Calculated properties

According to PBEsol, the (010) surface plane of NiFe$_5$ (C2/m) (film 7.3 angstroms in thickness) (remark: not the ground state) has a spin polarisation of the electronic states near the Fermi level of -14.60 % and a highest spin magnetic moment among all atomic sites of 2.877 μB.

At the r2SCAN+SOC level, the (111) surface plane of Ir$_3$Ru (Pm$\bar{3}$m) (film 4.4 angstroms in thickness) (remark: doubtful) shows a N(E) within ~0.2 eV of E$_F$ of 1.528 states/eV per atom.

According to GAM, the (11$\bar{2}$0) surface plane of Al$_2$Cu$_3$NiHf$_2$ (P3m1) (film 10.4 angstroms in thickness) has a N(E) within ~0.2 eV of E$_F$ of 0.613 states/eV per atom.

At the PBE0@PBE level, a freestanding sheet of CdI2-type HfSe$_2$ (4-layer slab) shows a calculated min. direct gap of 3.074 eV. In experiments on bulk HfSe2 (1T, P-3m1), the smallest direct gap is 2.02 eV (reflectivity).